Calculated properties

crystal	space group	system	functional	result	expt.
2H-GaCuO2	P63/mmc	-	DFT (r2SCAN)	formation energy -1.49 eV/atom	-
Sn2Sb	P-3m1	-	r2SCAN+rVV10	current spin polarization (I_maj − I_min)/(I_maj + I_min) 0.00 %; rms group velocity of electrons at the Fermi energy 13.07 10⁵ m/s; minimum plasma frequency over all directions 8.64 eV; product of bulk resistivity and electron mean free path 8.8 10⁻¹⁶ Ω m²; resistivity–mean free path product along the most favorable axis 8.3 10⁻¹⁶ Ω m²; product of bulk resistivity and mean free path along the least favourable axis 9.0 10⁻¹⁶ Ω m²	-
ordered In0.5Al0.5F3	R-3	temperature: 300	DFT (r2SCAN)	κph ∥ c (300 K, BTE, r2SCAN) 7.75 W m-1 K-1	-
Be4NbSc3Si4	P-3m1	(10-14) slab	DFT (r2SCAN)	surface energy γ 1.74 J/m2	-
Sn11Ti3O7	C2/m	-	DFT (r2SCAN)	volume 19.7 Å³/atom	-
BaZnO2	Pbca	(001) surface	r2SCAN+rVV10	valence band maximum below the vacuum level 3.84 eV	-
Co3FeO4	Pm-3m	(100) surface	DFT (r2SCAN)	surface energy γ 0.90 J/m2	-
SnMgBa	P4/nmm	-	rev-vdW-DF2	volume 32.6 Å³/atom	-
Al2O3	Pnma	-	hybrid DFT (HSE06)	calculated minimum direct energy gap 6.88 eV; theoretical density 3.63 g/cc; energy relative to the most stable decomposition products 23 meV per atom	Al2O3 (R-3c): band gap 9.0 eV; Al2O3 (corundum, R-3c): density 4 g/cm³ (298 K)
ZnSc12N13	I4/m	(310) surface	DFT (r2SCAN)	work function 4.13 eV	-
Os2ReZr6	I4/mmm	-	revTPSS	formation energy -0.25 eV/atom	-
SnAl4Ga2LiAs7	R3m	-	DFT (r2SCAN)	bulk modulus B 58 GPa	-
monoclinic MoZnO4	-	-	r2SCANh	formation energy -1.97 eV/atom	MoZnO4 (P-1): formation enthalpy -1139.7 kJ/mol
V2NbO7	Pa-3	-	DFT (r2SCAN)	volume 16.7 Å³/atom	-
TiTeSe	P3m1	-	r2SCAN+rVV10	current spin polarization (I_maj − I_min)/(I_maj + I_min) 0.00 %; rms group velocity of electrons at the Fermi energy 3.60 10⁵ m/s; minimum plasma frequency over all directions 0.70 eV; product of bulk resistivity and electron mean free path 42.2 10⁻¹⁶ Ω m²; resistivity–mean free path product along the most favorable axis 30.1 10⁻¹⁶ Ω m²; product of bulk resistivity and mean free path along the least favourable axis 214.1 10⁻¹⁶ Ω m²	-
LiY6Al3S14	P3	-	r2SCAN+rVV10	theoretical density 3.65 g/cc; energy relative to the most stable decomposition products 8 meV per atom; cohesive energy 5.44 eV/atom	-